Calculated properties

r2SCAN meta-GGA predicts that the B1 zinc monoselenide (100) surface (ZnSe termination above ZnSe) has an average surface stress (fxx + fyy)/2 (positive in tension) of 1.9 N/m.
r2SCAN+rVV10 with HSE06 band edges predicts that Cr on Mg's site in MgZnTeSe (R3m) has a number of singly occupied orbitals in the +1 charge state of 3, a number of singly occupied orbitals in the 0 charge state of 4 and a number of singly occupied orbitals in the -1 charge state of 5.
r2SCAN with HSE06 band edges gives Cl_O in divanadium pentoxide (V2O5) (Cc, #9) (Wyckoff position 4a (0.52, 0.16, 0.02)) a donor level (+1/0) above Ev of 2.09 eV and a donor level (+1/0) below Ec of 0.89 eV.
r2SCAN meta-GGA gives the EuFe4P12 (211) surface (Im-3, #204) (Fe (out of EuFe2) termination above P) a WF of 4.49 eV.
HSE06 hybrid DFT predicts that Sn_C-Sn_C in carbon (C) (Fd-3m, #227) (remark: Sn_C–Sn_C(0) may not be converged) has an association energy for Fermi energy at mid-gap (positive if bound) of -4.51 eV and an association energy for neutral defects (positive if bound) of -4.51 eV.
HSE06 hybrid DFT predicts that diffusion of interstitial argon in 4H-carborundum (neutral charge state) (remark: At the highest saddle the closed shell isn't the lowest electronic state; r2SCAN's value in the smaller cell, where this and the later corrections are taken, differs from the larger cell's by 0.28 eV; this method missed its lab check) has an Em in the (0 0 1) plane of 2.08 eV.
r2SCAN+rVV10 with HSE06 band edges predicts that Mo_Te in ZnMoTeO6 (P21212, #18) (remark: further charges may be stable) has a ZPL energy for hole capture by the +1 charge state of 2.10 eV, a Franck–Condon shift for hole capture at charge +1 of 0.88 eV, a mean phonon energy ħω for hole capture at q = +1 of 74 meV, a lower limit of the Huang-Rhys parameter for hole capture at q = +1 of 12.0, a classical hole capture barrier (q = +1) of 0.42 eV and a luminescence band maximum for radiative capture of a hole by the defect with charge +1 of 1.22 eV.
r2SCAN meta-GGA gives the tetragonal zirconium oxide sulfide (101) surface (P4/nmm, #129) (S termination above O, from the bulk band edges) an electron affinity χ of 5.24 eV.
r2SCAN meta-GGA gives the (001) surface of BaPd2P2 (P4/mmm) (ending in half a plane of Ba over P) a WF of 1.43 eV.
r2SCAN meta-GGA gives a neutral Si vacancy in W2Fe5SiB2 (P4/mbm) (Si-rich) an E_f of 2.72 eV.
r2SCAN meta-GGA gives a single Te ↔ Zr site swap in WC-type zirconium monotelluride (charge: 0) a swap energy ΔE_swap for two nearby atoms of 5.07 eV.
DD-RSH-CAM gives Sn_S in La2SnS5 (Pbam, #55) (Wyckoff position 4g (0.19, 0.07, 0)) a transition level (+4/+3) above Ev of 0.22 eV, a transition level (+4/+3) below Ec of 0.42 eV, a triple donor level (+3/+2) above Ev of 0.38 eV and a triple donor level (+3/+2) below Ec of 0.26 eV.
r2SCAN meta-GGA predicts that the (11-1) surface of Rb4P2S6·6H2O (P21/c) (ending in 4 H (out of RbS2H4) over O, O (out of RbO), Rb, Rb (out of RbO), RbS2 (out of RbS2H4) and H) has a surface energy γ of 0.23 J/m².
r2SCAN+rVV10 predicts that Ta2W2O11 (R-3m, #166) has a calculated band gap Eg of 3.36 eV.
r2SCAN meta-GGA gives the (110) surface of Mg2HgZnS4 (I-42m) (ending in S over 2 Mg, from the bulk band edges) an electron affinity χ of 4.00 eV.
r2SCAN+U gives BiMnVO5 (P-1, #2) a calculated band gap Eg of 2.14 eV. In experiments on it, the band gap is 1.8 eV (powder, diffuse reflectance).